Calculated properties

PBE+D3(BJ) run on TaW3Se5Te3 (Pm) finished: volume = 21.9 Å³ per atom
PBE run on Cs2Zn3N2O (P6/mmm) finished: volume = 31.1 Å³ per atom
MACE-MPA-0 (machine-learned potential) run on SnGe2O6 (C2) finished: volume = 15.7 Å³ per atom
PBEsol run on CaPbO3 (I4/mcm) finished: volume = 14.0 Å³ per atom
PET-OMat-S (machine-learned potential) run on Ru4PdNi3Si4 (Pm), +0.5% uniaxial strain along [010] finished: volume = 12.6 Å³ per atom
PBE+D3(BJ) run on NbMoSe2S2 (P3m1), -1% [1-100] uniaxial strain finished: volume = 19.1 Å³ per atom
PBEsol run on BaSrTi2O6 (Pmm2), at 6 GPa finished: volume = 11.8 Å³ per atom
r2SCAN run on Pb2ZrTiO6 (P4/mmm), Cmmm symmetry prior to relaxation finished: volume = 13.3 Å³ per atom
PBEsol run on ZrO2 (P4_2/nmc), +1% [110] uniaxial strain finished: volume = 11.2 Å³ per atom [experiment: unstrained ZrO2 (P42/nmc): volume = 11.16 Å³/atom (diffraction)]
SevenNet-0 (machine-learned potential) run on willemite-II Si3N4, at 8 GPa finished: volume = 9.5 Å³ per atom [experiment: Si3N4 (P63/m) at ambient pressure: volume = 10.39 Å³/atom (200 K, diffraction)]
PET-OMat-S (machine-learned potential) run on Rb6BiAs (P4/mmm), at 4.5 GPa finished: volume = 34.2 Å³ per atom
MEAM (force field) run on Fe2CoNi (P4/mmm), -2.25% uniaxial strain along [100] finished: volume = 11.4 Å³ per atom
PET-MAD-S 1.6+D3(BJ) (machine-learned potential) run on Ga5P3Sb2 (R3m) finished: volume = 23.1 Å³ per atom
Vashishta (force field) run on 4H-SiC, +1% [0001] uniaxial strain finished: volume = 10.3 Å³ per atom [experiment: unstrained SiC (24-layer polytype, R3m): volume = 10.37 Å³/atom (diffraction)]
PBE+D3 run on AgNaF2 (R-3m) finished: volume = 14.1 Å³ per atom
PBE+U run on GdIr2B2 (Fddd) finished: volume = 14.9 Å³ per atom [experiment: volume = 14.56 Å³/atom (diffraction)]